Computed values

Compound  Symmetry  Case  Theory  Remark  Result  experimental value
O6 Sn1 Sr2 Ti1  P4/mmm, No. 123  -  DFT (PBE)  -  effective mass of electrons 0.68 mₑ  -
Mo2 S3 Se1  P3m1, No. 156  +3.6% uniaxial strain along [11-20]  GW (G₀W₀@PBE)  -  computed Eg 1.01 eV  Mo2 S3 Se1 (alloy, P63/mmc): optical gap 1.79 eV (1 layer, photoluminescence)
rutile-type ZrO2  P4_2/mnm, No. 136  -2.25% biaxial strain in the (001) plane, other dimensions held  HSE06@PBE  -  computed direct gap Eg,dir 5.728 eV  unstrained ZrO2 (monoclinic, P21/c): smallest direct gap 5.3 eV (electron energy loss spectroscopy)
Pd  Fm-3m  -  DFT-LDA  -  D(E) averaged from about 0.2 eV below to about 0.2 eV above EF 2.118 states/eV per atom; average vF 2.990 10⁵ m/s  -
Ag2 Al1 Li1  Pm-3m, No. 221  -  DFT (PBEsol)  doubtful: it includes the strain energy of another functional's geometry  total-energy difference E − E(ordered Fm-3m) 66.70 meV/atom  -
Mg1 O3 V1  Cmcm, No. 63  -  vdW-DF  doubtful: it includes the strain energy of another functional's geometry  heat of formation -2.89 eV/atom  -
Pd1 Pt1 Si2  Pmc2_1, No. 26  +0.75% uniaxial strain along [010]  MACE-MPA-0 (machine-learned potential)  -  atomic volume 15.0 A^3/atom  -
Ga4 S1 Se1 Te2  P3m1, No. 156  -  DFT-LDA  -  effective mass of electrons 0.15 mₑ  -
Bi1 F6 Tl3  Fm-3m, No. 225  -  DFT (PBE)  -  cell length a 9.816 Å; density 6.575 g/cc; mean nearest-neighbour (NN) spacing 2.547 Å; minimum distance from Bi to its nearest neighbors 2.269 Å; longest Bi–neighbour distance in the first coordination sphere 2.269 Å  -
NbP  P-6m2  -  AM05  -  D(E) averaged from about 0.2 eV below to about 0.2 eV above EF 0.245 states/eV per atom; average vF 3.156 10⁵ m/s  -
In3AsSb2  Imm2  -  MACE-MPA-0 (machine-learned potential)  without LO-TO splitting  highest optical phonon frequency at Γ 198 1/cm  -
Sb2 Te3  R-3m, No. 166  +2% biaxial strain in the (0001) plane  PET-OMat-S+D3(BJ) (machine-learned potential)  without LO-TO splitting  highest optical phonon frequency at Γ 155 1/cm  unstrained Sb2 Te3 (rhombohedral, R-3m): highest zone-centre phonon 165 cm⁻¹ (Raman spectroscopy)
Al1 Ga6 N7  C2/m, No. 12  -0.5% biaxial strain in the (100) plane  GFN1-xTB (tight binding)  doubtful: it relaxed to a cell whose proportions differ from the given one's by over 8%  elastic strain energy 0.330 meV/atom; average in-plane normal stress (+ tensile, − compressive) -0.971 GPa  -
Ca1 Cl4 Sn1  P4/nmm, No. 129  at 2 GPa  rev-vdW-DF2  -  atomic volume 23.7 A^3/atom  -
anatase TiO2  I4_1/amd, No. 141  -1.5% biaxial strain in the (100) plane  Buckingham (force field)  -  atomic volume 11.1 A^3/atom  unstrained TiO2 (I41/amd): volume 11.36 Å³/atom (diffraction)
P1 Sn1  P-3m1, No. 164  -  DFT (PBEsol)  -  elastic-constant Debye temperature TD 214.8 K  -